DFT results

1. ordered W₀.₇₅Mo₀.₂₅ (R3̄m, #166), (0001) surface plane, 4.6 Å thick: PBE mean NN distance 2.494 Å, slab thickness d between the centres of the outermost atoms 3.237 Å, separation of the closest pair of atoms 2.433 Å
2. lithium niobium bismuth oxide (Li₂NbBiO₆) (R3̄, #148), (112̄0) surface plane, 7.9 Å thick: PBE mean NN distance 1.950 Å, slab thickness d between the centres of the outermost atoms 7.238 Å, separation of the closest pair of atoms 1.775 Å
3. rock-salt CaTe (Fm-3m), (110) surface, 20.0 Å film: HSE06 calculated bandgap 2.1 eV [observed: bulk CaTe (Fm-3m): optical gap 4.1 eV]
4. Pd3In2PCl (R3m), neutral Cl vacancy, 28-atom cell: PBEsol near-Fermi-level density of states (DOS, window half-width ≈ 0.4 eV) 0.435 states/eV per atom